SiGe in P63mc, -3% biaxial strain in the (11-20) plane
functional: SCAN
mean atomic volume: 20.4 Å^3/atom

CoSb₂Te₄, two-dimensional crystal, -0.75% in-plane biaxial strain
functional: DFT-PBE
magnetization M: 0.15 μB per atom

NbTaC₂ in P4/mmm, #123
functional: DFT-PBE
remark: without LO-TO splitting
highest optical phonon frequency at Γ: 593 cm-1

TiSiC₂ in P3m1, #156
functional: DFT (LDA)
mean atomic volume: 11.2 Å^3/atom

Al₂AsSb in R3m, #160, under 2 GPa pressure
functional: DFT-PBE
mean atomic volume: 26.0 Å^3/atom

InGa2AlO6 in R3, R3 order with 42% unlike pairs
functional: PBEsol+D3
remark: doubtful: it includes the strain energy of another functional's geometry
energy measured from that of the R3 ordering with an unlike-pair fraction of 100%: 0.369 meV atom⁻¹

Ti₂HfSr₃O₉ in Cmmm, #65, (001) biaxial strain, ε = +1%
functional: DFT-PBEsol
conduction-band effective mass: 0.64 mₑ

Mo₂WNbSe₈ in Pmm2, #25
functional: PBE+D3(BJ)
d_max from W to its first coordination shell: 2.538 Å

Ga₂BiLaO₆ in P-3m1, #164
functional: MS2
hole effective mass (harmonic mean over directions): 2.518 mₑ

TlAu₂Y in Fm-3m, #225
functional: AM05
density of electronic states g(E) within roughly 0.2 eV on either side of the Fermi level: 0.410 states/eV per atom
mean Fermi velocity ⟨vF⟩: 8.879 10⁵ m/s

rutile TiO₂ in P4₂/mnm, #136, (001) biaxial strain, ε = -2%
functional: Buckingham (force field)
ΔE vs. the undeformed cell: 12.00 meV atom⁻¹
half-trace of the in-plane stress tensor (compression negative): -9.776 GPa

VTa₃Se₁₀ in Amm2, #38
functional: PET-OMAD-S (machine-learned potential)
remark: without LO-TO splitting
highest optical phonon frequency at Γ: 356 cm-1

zinc-blende BP, uniaxial [111] strain of +3%
functional: DFT-r2SCAN
remark: without LO-TO splitting
highest optical phonon frequency at Γ: 811 cm-1
lab value: unstrained BP (zinc blende, F-43m): highest zone-centre phonon 794 cm⁻¹ (300 K, Raman scattering)

Sc₂ZnSe₂Te₂ in C2, #5
functional: SevenNet-l3i5 (machine-learned potential)
incompressibility: 24 GPa

SnTiBa₂O₆ in Pmm2, #25
functional: DFT-HSE06
theoretical direct band gap: 4.055 eV

stannite Cu2MnSnS4 in I-42m, +1.5% biaxial strain in the (001) plane
functional: DFT-PBEsol
out-of-plane strain normal to (001): -1.998 %

Sn₂CGe in Pm, #6, under 3 GPa pressure
functional: PW91
remark: doubtful
density of electronic states g(E) within roughly 0.2 eV on either side of the Fermi level: 0.360 states/eV per atom

Sn₃Cd₂O₈ in C2/m, #12
functional: MACE-MPA-0 (machine-learned potential)
Hill-averaged shear modulus GH: 35.20 GPa
Hill-averaged Young's modulus: 94.97 GPa

Zn₂MgO₃ in Cm, #8, uniaxial [010] strain of +2%
functional: revPBE
conduction-band effective mass: 0.23 mₑ

Ag₅Eu in P6/mmm, #191
functional: DFT-PBE
mean atomic volume: 21.8 Å^3/atom
lab value: volume 21.17 Å³/atom (diffraction)

WSnO₅ in Pmc2₁, #26, uniaxial [001] strain of +2%
functional: DFT-PBEsol
softest optical mode frequency at q = 0 (negative if unstable): 37.01 cm-1
ε∞ (isotropic average): 3.817
directionally averaged long-wavelength refractive index: 1.954

PtLi in P2₁3, #198
functional: LAK
density of electronic states g(E) within roughly 0.2 eV on either side of the Fermi level: 0.542 states/eV per atom

Sn₃ZrC₄ in P-43m, #215, uniaxial [001] strain of +1%
functional: DFT (LDA)
conduction-band effective mass: 0.39 mₑ

AlTi₂Se₄ in Fd-3m, #227, under 9 GPa pressure
functional: DFT-PBEsol
remark: doubtful
max. atomic spin moment ms: 0.186 Bohr magnetons

NiSi in Pmmn, #59, +2.4% uniaxial deformation along [010], cell otherwise fixed
functional: MACE-MPA-0 (machine-learned potential)
remark: doubtful: it relaxed to a cell whose proportions differ from the given one's by over 8%; without LO-TO splitting
highest optical phonon frequency at Γ: 341 cm-1
lab value: NiSi (Pnma): highest zone-centre phonon 398 cm⁻¹ (film, Raman scattering at room temperature)

Hf3TiO8 in Cmmm
functional: PET-OMat-S (machine-learned potential)
mean atomic volume: 10.5 Å^3/atom

InS in Fm-3m
functional: DFT-PBE
mean atomic volume: 23.0 Å^3/atom
lab value: InS (Pnnm): volume 23.29 Å³/atom (diffraction)

TiSnCa₂O₆ in P4/mmm, #123
functional: MACE-MPA-0 (machine-learned potential)
mean atomic volume: 12.6 Å^3/atom

gamma-GaSe in R3m
functional: PET-MAD-S 1.6+D3(BJ) (machine-learned potential)
mean atomic volume: 24.4 Å^3/atom
lab value: GaSe (P63/mmc): volume 24.24 Å³/atom (diffraction)

α-NaS, uniaxial [1-100] strain of -2%
functional: PBE+D4
conduction-band effective mass: 0.38 mₑ

3R-CuYO₂, uniaxial [0001] strain of +0.5%
functional: DFT-PBEsol
static relative permittivity: 10.9

In2AlAs3 in P-3m1
functional: DFT-PBE
mean atomic volume: 22.1 Å^3/atom